r2SCAN+D4 predicts that ordered In₀.₅Ga₀.₅S₀.₅Se₀.₅ [No. 187] (biaxial ε∥ = -1.5%, (0001) plane) has a theoretical band gap of 1.47 eV.

PBE+D2 predicts that α-Si3N4 [P31c] has a theoretical band gap of 4.67 eV. When it is measured, the optical gap is 5.6 eV (powder, diffuse reflectance edge).

PBE gives InGa4N5 [R3m] a theoretical band gap of 0.80 eV. When In0.20Ga0.80N (alloy, P63mc) is measured, the band gap is 2.4 eV (film, 298 K, n-type, corrected for Fermi energy using interpolated electron mass, resonant Raman scattering).

LDA predicts that ordered InGa₀.₅Al₀.₅O₃ [No. 8] (biaxial ε∥ = +2%, (001) plane) has a theoretical band gap of 1.76 eV.

GW (G₀W₀@PBE) gives cubic SrTiO3 [Pm-3m] (at 3 GPa) a theoretical band gap of 3.34 eV. Measurements on SrTiO3 (Pm-3m) at ambient pressure find a band gap of 3.2 eV (bulk).

mBJ predicts that tetragonal zirconium oxide has a theoretical band gap of 4.97 eV. In experiments on ZrO2 (P42/nmc), the band gap is 5.8 eV (tetragonal).

PBE gives In1 N4 Y3 [No. 166] (biaxial ε∥ = +1.2%, (0001) plane) a theoretical band gap of 0.98 eV.

HSE06@PBE gives PbZrO₃ (lead zirconium oxide) [No. 99] a theoretical band gap of 3.21 eV.